compound, space group, case, expt., method, remark, result
rhombohedral ordered CdSn0.5Si0.5O3, #146, -3.6% equibiaxial strain in (10-10), -, DFT-PBEsol, -, cell volume per atom 11.2 Å³ per atom
trigonal zinc germanium nitride, #156, +0.8% equibiaxial strain in (10-10), unstrained ZnGeN2 (Pna21): volume 11.40 Å³/atom (diffraction), PET-OMAD-S+D3(BJ) (machine-learned potential), -, cell volume per atom 11.4 Å³ per atom
BaPd2PSb, P4mm, on the lattice of BaPd2PAs, -, DFT-PBEsol, -, average nearest-neighbor distance 2.659 Å; mean Sb-site bond distance (CN = 5) 2.696 Å
Na2LiF3, P-3m1, -, -, RPBE, -, cell volume per atom 12.3 Å³ per atom
beta-potassium bismuth sulfide, -, -, "KBiS2 (alloy, Fm-3m): band gap 1.23 eV (diffuse reflectance)", HSEsol, -, calculated Eg (direct) 2.370 eV
trigonal magnesium germanium nitride, #156, "ε_biax = +1% in the (0001) plane, all other strains zero", -, PET-MAD-S 1.6 (machine-learned potential), -, lowest zone-center optical phonon frequency (negative if imaginary) 174.6 cm^-1
tetragonal BaAl2TiO6, #123, -, -, DFT-r2SCAN, -, electron effective mass m* 1.00 m_0
tetragonal VSi5C6, #115, +0.75% [001] uniaxial strain, -, DFT-PBEsol, -, calculated energy gap 0.00 eV
tetragonal mercurous bromide, #139, -, -, r2SCAN+D3(BJ), -, lowest zone-center optical phonon frequency (negative if imaginary) 35.95 cm^-1
triclinic NaHZnP2O7, #2, -1.5% [100] uniaxial strain, -, DFT-PBE, -, electron effective mass m* 0.48 m_0
Pd3Ni3Mn2N2, P4mm, -0.8% uniaxial strain along [001], -, DFT-PBE, -, density of electronic states g(E) within roughly 0.2 eV on either side of the Fermi level 0.658 states/eV per atom; spin polarization near EF -44.01 %; highest spin moment of any atom 4.167 μB; E_strained − E_unstrained 0.533 meV per atom; axial stress under uniaxial loading (tensile positive) -1.449 GPa
L11 PtCu, -, under 9 GPa pressure, -, MEAM (force field), -, cell volume per atom 13.2 Å³ per atom
trigonal MoSnSi, #153, -, -, DFT-PBEsol, -, Hill-averaged shear modulus GH 97.65 GPa; Hill-averaged Young's modulus 245.8 GPa; C11 280.2 GPa; C12 99.37 GPa; C13 109.5 GPa
WMo2ReS8, P-6m2, -, -, PBE+D3(BJ), -, cell volume per atom 17.2 Å³ per atom
trigonal PtFe2, #164, -, -, DFT-r2SCAN, doubtful: it includes the strain energy of another functional's geometry, heat of formation -0.11 eV per atom
tetragonal strontium aluminum niobate, #123, -2% equibiaxial strain in (100), -, DFT-PBEsol, -, E_strained − E_unstrained 12.09 meV per atom; direction-averaged in-plane stress σip (positive for tension) -8.230 GPa